First-principles data

- hcp Sn [P63/mmc]: PBEsol lowest zone-center optical phonon frequency (negative if imaginary) 36.29 1/cm
- KHgAs [P63/mmc]: PET-OMAD-S (machine-learned potential) K0 29 GPa
- AlBP2 [P-4m2], -2.25% biaxial strain in the (110) plane, other dimensions held: PBEsol calculated lowest direct bandgap 0.369 eV
- CaF2-type PtAl2: PET-OMAD-S (machine-learned potential) cell volume per atom 17 Å3/atom [experiment: volume = 17.20 Å³/atom (diffraction)]
- zinc-blende CdS [F-43m], +3.6% uniaxial strain along [111]: PBEsol lattice parameter along the a axis 5.862 angstrom, mass density 4.772 g/cm3, ⟨dNN⟩ 2.535 angstrom, minimum first-shell distance around S 2.535 angstrom, maximum first-shell bond length around sulfur 2.552 angstrom, mean lateral strain ε_lat -1.097 % [experiment: unstrained CdS (cubic, F-43m): a = 5.825 Å (300 K), density = 4.82 g/cm³]
- SnSiO4 [I-4], -3.6% uniaxial strain along [001]: PBEsol calculated VBM–CBM gap 3.3 eV
- BP [P63/mmc]: r2SCAN N(E) within ~0.2 eV of EF 0.251 states/eV per atom, average vF 11.23 10⁵ m/s
- rock-salt BaSe [Fm-3m], +0.5% biaxial strain in the (001) plane: HSE06@PBE calculated lowest direct bandgap 2.955 eV [experiment: unstrained BaSe (NaCl structure, Fm-3m): smallest direct gap = 3.66 eV (2 K, at X)]
- Be [P63/mmc]: PBEsol cell volume per atom 8 Å3/atom [experiment: volume = 8.11 Å³/atom (diffraction)]
- face-centered cubic Ti, at 8 GPa: PBE N(E) within ~0.2 eV of EF 1.597 states/eV per atom, average vF 3.668 10⁵ m/s, intraband plasma frequency ωp (isotropic average) 6.202 eV, ρ × λ (directional average) 5.121 10⁻¹⁶ Ω m² [experiment: Ti (P63/mmc) at ambient pressure: plasma energy = 2.52 eV (Drude fit by eye to infrared optical constants)]
- wurtzite ZnS, -3% biaxial strain in the (0001) plane: PBEsol speed of sound (longitudinal, polycrystalline) 5.606 km s⁻¹, polycrystalline transverse sound velocity 2.775 km s⁻¹, θD^el 351.2 K [experiment: unstrained ZnS (F-43m): longitudinal speed of sound = 5.398 km/s (295 K, Voigt-Reuss-Hill average of measured elastic constants); unstrained ZnS (sphalerite, F-43m): transverse speed of sound = 2.56 km/s (mean value for mineral); unstrained ZnS (zincblende, F-43m): Debye temperature = 339 K (calorimetric, low-temperature limit)]
- rock-salt PbTe [Fm-3m], +1.5% biaxial strain in the (001) plane: PBEsol mass density 8.077 g/cm3, ⟨dNN⟩ 3.218 angstrom, minimum first-shell distance around Te 3.218 angstrom, maximum first-shell bond length around tellurium 3.270 angstrom, out-of-plane strain normal to (001) -0.114 % [experiment: unstrained PbTe (Fm-3m): density = 8.16 g/cm³ (given as specific gravity)]